DFT results

crystal, space group, case, measured, theory, remark, result
ordered K₀.₄Li₀.₆I, C2/m, -, -, RS-DDH, -, computed widest gap in the density of states around EF 6.088 eV; computed occupied-unoccupied gap 6.088 eV
BaHfAs₂O₈, P3̄, "Ge_As, substituted fraction x = 1/6", -, hybrid DFT (HSE06), -, computed widest gap in the density of states around EF 4.522 eV; computed occupied-unoccupied gap 1.432 eV; M_tot per cell 1 μ_B; maximum local spin moment 0.688 μ_B
Bi₄Ta₂O₁₁, P1̄, "Zr_Ta (site 1 of 2), substituted fraction x = 1/4", -, M05, -, computed widest gap in the density of states around EF 2.796 eV; computed occupied-unoccupied gap 1.580 eV; M_tot per cell 1 μ_B; maximum local spin moment 0.206 μ_B
rutile GeO₂, P4₂/mnm, "Li_Ge, substituted fraction x = 1/8", "undoped GeO2 (rutile, P42/mnm): band gap = 4.6 eV", r²SCAN+rVV10, -, computed widest gap in the density of states around EF 2.412 eV; computed occupied-unoccupied gap 0.000 eV
Cd₃ZnS₃Te, Cm, "Mg_Zn, substituted fraction x = 1/4", -, hybrid DFT (HSE06), -, computed widest gap in the density of states around EF 1.275 eV; computed occupied-unoccupied gap 1.275 eV
BaNiO₃, P6₃mc, "Zn_Ni, substituted fraction x = 1/6", -, hybrid DFT (HSE06), -, computed widest gap in the density of states around EF 1.913 eV; computed occupied-unoccupied gap 0.972 eV; M_tot per cell 2 μ_B; maximum local spin moment 0.290 μ_B
Cd4S3Te, R3m, "As substituting for S (site 2 of 3), 1 in 12", -, SOGGA11, "doubtful: the moment doesn't fit the electron count, so bands are partly filled on this k-mesh", computed widest gap in the density of states around EF 1.205 eV; computed occupied-unoccupied gap 0.000 eV
AlB₂N₃, -, nanosheet, -, r²SCAN+D3(BJ)-ATM, -, computed widest gap in the density of states around EF 4.368 eV; computed occupied-unoccupied gap 4.368 eV
AgAlTe₂, I4̄2d, "Hf_Ag, substituted fraction x = 1/10", "undoped AgAlTe2 (chalcopyrite, I-42d): band gap = 2.27 eV (direct)", RS-DDH, -, computed widest gap in the density of states around EF 1.006 eV; M_tot per cell 1 μ_B; maximum local spin moment 0.982 μ_B
FrSbO3, P-1, "neutral O vacancy, 30-atom cell", -, RS-DDH, -, computed widest gap in the density of states around EF 3.792 eV; computed occupied-unoccupied gap 3.792 eV
RbKSn₂Bi₂, P3m1, "Sb_Bi (site 2 of 2), substituted fraction x = 1/8", -, HISS, -, computed widest gap in the density of states around EF 0.350 eV; computed occupied-unoccupied gap 0.350 eV
ordered Mg₀.₂₅Zn₀.₇₅Te, Amm2, "Cd_Zn (site 1 of 2), dopant: Cd, 16.7%", "undoped Mg0.25Zn0.75Te (alloy, F-43m): band gap = 2.4 eV (UV-vis-NIR transmittance)", DFT (LDA), -, computed widest gap in the density of states around EF 0.982 eV; computed occupied-unoccupied gap 0.982 eV
NaCl-type BaO, -, "Si_O, dopant: Si, 12.5%", undoped BaO (Fm-3m): band gap = 4.2 eV (single crystal), DD-r²SCANH, -, computed widest gap in the density of states around EF 1.155 eV; computed occupied-unoccupied gap 0.000 eV; M_tot per cell 2 μ_B; maximum local spin moment 0.519 μ_B
Mg₂CdZn₂O₅, Imm2, "Hg_Zn (site 1 of 2), substituted fraction x = 1/10", -, DFT (PBEsol), -, computed widest gap in the density of states around EF 0.788 eV; computed occupied-unoccupied gap 0.788 eV
Mg₃Cd₄ZnO₈, Pmm2, "neutral V_Mg (site 2 of 2), 32-atom simulation cell", -, DFT (r2SCAN), -, computed widest gap in the density of states around EF 0.809 eV; computed occupied-unoccupied gap 0.000 eV
SbBO₃, -, "Ti_Sb in a sheet, substituted fraction x = 1/6", -, HISS, -, computed widest gap in the density of states around EF 4.655 eV; computed occupied-unoccupied gap 4.655 eV; M_tot per cell 1 μ_B; maximum local spin moment 0.694 μ_B
Zr₃S₅Se, P1, "Te_Se, substituted fraction x = 1/4", -, HSE06+D3(BJ), -, computed widest gap in the density of states around EF 1.331 eV; computed occupied-unoccupied gap 1.331 eV
ordered In₀.₂Al₀.₈Sb, I4̄m2, "neutral Al_Sb (site 3 of 3), 30-atom simulation cell", -, DD-RSH-CAM, "doubtful: the moment doesn't fit the electron count, so bands are partly filled on this k-mesh", computed widest gap in the density of states around EF 0.907 eV; computed occupied-unoccupied gap 0.000 eV; M_tot per cell 1.75 μ_B; maximum local spin moment 0.281 μ_B
tetragonal perovskite BaTiO₃, -, "S_O (next to 1 Ti), dopant: S, 16.7%", "undoped BaTiO3 (perovskite, P4mm): band gap = 3.3 eV (approximate)", DFT (PBEsol), doubtful: the cell's symmetry or starting geometry may have kept it from a lower structure, computed widest gap in the density of states around EF 0.298 eV; computed occupied-unoccupied gap 0.298 eV
NaSnGaF6, P312, "neutral Cu interstitial, 27-atom cell", -, DFT (PBEsol), doubtful, computed widest gap in the density of states around EF 1.735 eV
Sc₂InAlN₄, R3m, "P_N (next to 3 Al and 3 In), substituted fraction x = 1/16", -, hybrid DFT (HSE06), -, computed widest gap in the density of states around EF 1.653 eV; computed occupied-unoccupied gap 1.653 eV
ordered In₀.₁₂₅Al₀.₈₇₅As, Pmm2, "neutral V_As (site 5 of 6), 32-atom simulation cell", -, B3PW91, doubtful, computed widest gap in the density of states around EF 0.587 eV; M_tot per cell 1 μ_B
AgCuAl₂Te₄, I4̄, "S_Te, substituted fraction x = 1/16", -, r²SCAN+D4, -, computed widest gap in the density of states around EF 1.561 eV; computed occupied-unoccupied gap 1.561 eV
In₂GaP₃, Pmn2₁, "neutral Ga_P (next to 4 In), 24-atom simulation cell", -, HSE12, "doubtful: the moment doesn't fit the electron count, so bands are partly filled on this k-mesh", computed widest gap in the density of states around EF 0.221 eV; computed occupied-unoccupied gap 0.000 eV; M_tot per cell 1 μ_B; maximum local spin moment 0.150 μ_B
ordered In₀.₄Al₀.₆P, Cm, "neutral V_P (site 3 of 5), 30-atom simulation cell", -, hybrid DFT (HSE06), "doubtful: a hybrid seldom loses a moment, so this one has probably kept a false state from its start", computed widest gap in the density of states around EF 1.261 eV; computed occupied-unoccupied gap 0.000 eV; M_tot per cell 0.000 μ_B; maximum local spin moment 0.000 μ_B
Ba₂HfTe₄, P2₁/m, "vanadium-on-hafnium substitution, substituted fraction x = 1/4", -, r²SCAN+rVV10, doubtful, computed widest gap in the density of states around EF 0.457 eV
TiSiO₄, F4̄3m, -, -, B3LYP, -, computed widest gap in the density of states around EF 6.093 eV; computed occupied-unoccupied gap 6.093 eV
YSc₂In₃N₆, P4mm, "neutral In_Y, 48-atom simulation cell", -, hybrid DFT (HSE06), -, computed widest gap in the density of states around EF 1.525 eV; computed occupied-unoccupied gap 1.525 eV
NaTePO5, P-1, "S substituting for O (site 5 of 5), 1 in 20", "undoped NaTePO5 (P-1): band gap = 3.83 eV (powder, 298 K, UV-vis-NIR diffuse reflectance)", hybrid DFT (HSE06), -, computed widest gap in the density of states around EF 4.532 eV; computed occupied-unoccupied gap 4.532 eV
HfFeZn4, F-43m, -, -, DFT (LDA), -, computed widest gap in the density of states around EF 0.544 eV; computed occupied-unoccupied gap 0.544 eV
orthorhombic Cu₂ZnSiSe₄, -, "C_Si, substituted fraction x = 1/4", "undoped Cu2ZnSiSe4 (wurtz-stannite, Pmn21): band gap = 2.2 eV (300 K, indirect)", DSH, -, computed widest gap in the density of states around EF 1.815 eV; computed occupied-unoccupied gap 1.815 eV
BaCu₃InS₄, Ama2, "Ga_In, substituted fraction x = 1/4", undoped BaCu3InS4 (Ama2): band gap = 2.02 eV (UV-vis diffuse reflectance), HSE12, -, computed widest gap in the density of states around EF 2.588 eV; computed occupied-unoccupied gap 2.588 eV